When monoclinic KBaB5O9 (P21/c) is calculated with PBEsol, the volume is 12.4 Å³ per atom. In the lab, it shows a volume of 12.29 Å³/atom (296 K, diffraction).

When fluorite-type SrCl2 (Fm-3m) is calculated with PET-MAD (a learned potential that was trained on r2SCAN), at its own relaxed structure and not DFT's, the volume is 28.4 Å³ per atom. Experimentally, it has a volume of 28.23 Å³/atom (diffraction).

When Er2CdS4 (Fd-3m) is calculated with revPBE+D3, the volume is 24.2 Å³ per atom. Experiment gives it a volume of 24.42 Å³/atom (diffraction).

We ran r2SCAN+D3 on B20 MnSi and found that its volume is 11.7 Å³ per atom. In experiments on it, the volume is 11.82 Å³/atom (diffraction).

We ran rVV10 on Rb4Ge(P2S6)2 (C2/c) and found that its volume is 26.9 Å³ per atom. As measured, it has a volume of 27.35 Å³/atom (293 K, diffraction).

When orthorhombic BiPS4 (Ibca) is calculated with r2SCAN+D4, the volume is 24.0 Å³ per atom. Experiment gives it a volume of 24.13 Å³/atom (diffraction).

When cubic InTe (Fm-3m) is calculated with PBE+D3, the volume is 29.6 Å³ per atom. As measured, it has a volume of 29.22 Å³/atom (diffraction).

We ran r2SCAN on Re2P (Pnma) and found that its volume is 13.6 Å³ per atom. As measured, it has a volume of 13.62 Å³/atom (diffraction).

When colquiriite-type LiSrAlF6 is calculated with BLYP, the volume is 13.5 Å³ per atom.

We ran vdW-DF-cx on rutile FeF2 and found that its volume is 12.0 Å³ per atom. Experimentally, it has a volume of 12.16 Å³/atom (diffraction).

When NbI5 (P-1) is calculated with BEEF-vdW, the volume is 46.6 Å³ per atom. Experiment gives NbI5 (P-1) a volume of 37.95 Å³/atom (diffraction).

When CsCl-type ScAu is calculated with optB86b-vdW, the volume is 19.2 Å³ per atom. In experiments on it, the volume is 19.14 Å³/atom (diffraction).

We ran r2SCAN on orthorhombic YFeO3 and found that its volume is 11.2 Å³ per atom. As measured, it has a volume of 11.19 Å³/atom (diffraction).

We ran PBEsol on orthorhombic GdScS3 (Pnma) and found that its volume is 20.7 Å³ per atom. In the lab, it shows a volume of 21.24 Å³/atom (diffraction).

We ran revPBE+D3 on cubic Laves phase GdRh2 and found that its volume is 17.2 Å³ per atom.

We ran HSE06+D3 on tetragonal VMoO5 (P4/n) (remark: D3 may have made this false) and found that its volume is 13.0 Å³ per atom. Experiment gives VMoO5 (P4/n) a volume of 13.30 Å³/atom (diffraction).

When hexagonal Zn2Mo3O8 (P63mc) is calculated with RPBE, the volume is 11.6 Å³ per atom. Experimentally, it has a volume of 11.06 Å³/atom (293 K, diffraction).

We ran HSE06 on pyrophanite (MnTiO3) (R-3) and found that its volume is 10.8 Å³ per atom. In experiments on it, the volume is 10.89 Å³/atom (diffraction).

When defect chalcopyrite ZnGa2S4 is calculated with optB86b-vdW, the volume is 20.8 Å³ per atom.

We ran optB88-vdW on C40 CrSi2 and found that its volume is 12.0 Å³ per atom. In the lab, it shows a volume of 12.02 Å³/atom (diffraction).

We ran vdW-DF2 on Ba5In4Te4S7 (Imm2) and found that its volume is 35.0 Å³ per atom. Experiment gives it a volume of 31.43 Å³/atom (293 K, diffraction).

We ran BEEF-vdW on Mg3Cd (P63/mmc) and found that its volume is 22.4 Å³ per atom.

When yellow-phase CsSnI3 (Pnma) is calculated with vdW-DF-cx, the volume is 42.8 Å³ per atom. As measured, CsSnI3 (Pnma) has a volume of 43.59 Å³/atom (300 K, diffraction).

We ran AM05 on monoclinic InSb2S4Cl (C2/m) and found that its volume is 24.9 Å³ per atom. Experiment gives it a volume of 24.32 Å³/atom (293 K, diffraction).

When ilmenite NaBiO3 (R-3) is calculated with LAK, the volume is 14.4 Å³ per atom. As measured, it has a volume of 14.30 Å³/atom (diffraction).

We ran vdW-DF-cx on rhombohedral Ni3S2 (R32) and found that its volume is 13.0 Å³ per atom. Experiment gives Ni3S2 (R32) a volume of 13.60 Å³/atom (diffraction).

When rhombohedral Th3N4 (R-3m) is calculated with PET-MAD (a learned potential that was trained on r2SCAN), at its own relaxed structure and not DFT's, the volume is 16.6 Å³ per atom. Experiment gives it a volume of 16.96 Å³/atom (diffraction).

We ran B3LYP on L21 Ni2MnIn and found that its volume is 14.5 Å³ per atom. As measured, Ni2MnIn (Fm-3m) has a volume of 14.01 Å³/atom (diffraction).

We ran LAK on orthorhombic Nd2Te3 (Pnma) and found that its volume is 34.9 Å³ per atom. In the lab, Nd2Te3 (Pnma) shows a volume of 31.72 Å³/atom (153 K, diffraction).

When tetragonal Na3SbS4 (P-421c) is calculated with revPBE+D3, the volume is 21.5 Å³ per atom. When it is measured, the volume is 23.39 Å³/atom (diffraction).

We ran PBE on CsCl-type CsI and found that its volume is 50.8 Å³ per atom. Experiment gives it a volume of 47.62 Å³/atom (diffraction).

We ran PBEsol on γ-WO3 and found that its volume is 13.7 Å³ per atom. When it is measured, the volume is 13.22 Å³/atom (diffraction).